Q: What does HSE06 hybrid DFT give for a (112̄0) thin film of ScYN₂ (around 8 Å in thickness)?
A: The calculated min. direct gap is 1.901 eV.

Task: estimate the HSE06@PBE result for the (11-20) surface of HfSiC2 [R3m] (6.6 Å film).
Answer: calculated min. direct gap 1.638 eV

Q: What does r2SCAN meta-GGA give for the (11-20) surface of TlSbTe2 [R-3m] (11.2 Å film)?
A: The calculated min. direct gap is 0.324 eV.

Task: estimate the HSE06@PBE result for the PbCd₂S₃(100) surface [Imm2] (thickness t = 6.3 Å).
Answer: calculated min. direct gap 2.481 eV

Q: What does rev-vdW-DF2 give for Ge2SSe [P21/m]?
A: The calculated min. direct gap is 1.076 eV.
As measured, Ge2SSe (alloy, Pnma) has a smallest direct gap of 1.38 eV (polarised absorption and photoreflectance).

Task: estimate the DFT (PBEsol) result for the (0001) surface of CaMg2Sb2 [P-3m1] (7.5 Å film).
Answer: calculated min. direct gap 1.626 eV

Task: estimate the DFT-LDA result for the (112̄0) facet of brizziite (sodium antimonate) (thickness t = 10.7 Å).
Answer: calculated min. direct gap 1.967 eV
In experiments on bulk NaSbO3 (ilmenite, R-3), the band gap is 3.6 eV.

Task: estimate the WC result for the (010) surface of SiGe2N4 [P21/m] (6.0 Å film).
Answer: calculated min. direct gap 1.342 eV

Q: What does PBEsol+D3 give for the MgZn₅O₆(101̄0) surface [P31m] (thickness t = 4.9 Å)?
A: The calculated min. direct gap is 2.184 eV.

Task: estimate the HSE06@PBE result for the (100) surface of SiO2 [P21] (8.7 Å film).
Answer: calculated min. direct gap 7.178 eV
In the lab, bulk SiO2 (P42/mnm) shows an optical gap of 8.75 eV (single crystal, 290 K, optical absorption threshold).

Task: estimate the r2SCAN meta-GGA result for a 2D sheet of GeBiSbTe₄ [R3m] (1 ML).
Answer: calculated min. direct gap 0.706 eV
In the lab, bulk GeBiSbTe4 (trigonal, R-3m) shows a band gap of 0.2 eV.

Q: What does HSE06 hybrid DFT give for the (11-20) surface of PbAs2O6 [P-31m] (7.5 Å film)?
A: The calculated min. direct gap is 4.375 eV.

Task: estimate the HSE06 hybrid DFT result for the (100) surface of InScO3 [C2/m] (11.5 Å film).
Answer: calculated min. direct gap 3.732 eV

Q: What does DFT (PBEsol) give for the MgZr₂O₅(001) surface [Cmcm] (thickness t = 10.4 Å)?
A: The calculated min. direct gap is 3.919 eV.

Q: What does PBEsol+D3(BJ) give for the rutile germanium dioxide(100) surface [P4₂/mnm] (thickness t = 6.7 Å)?
A: The calculated min. direct gap is 2.148 eV.
As measured, bulk GeO2 (rutile, P42/mnm) has a band gap of 4.68 eV.

Task: estimate the PBE0@PBE result for a 2D sheet of AlPN₂ [C2/m] (1 ML).
Answer: calculated min. direct gap 4.083 eV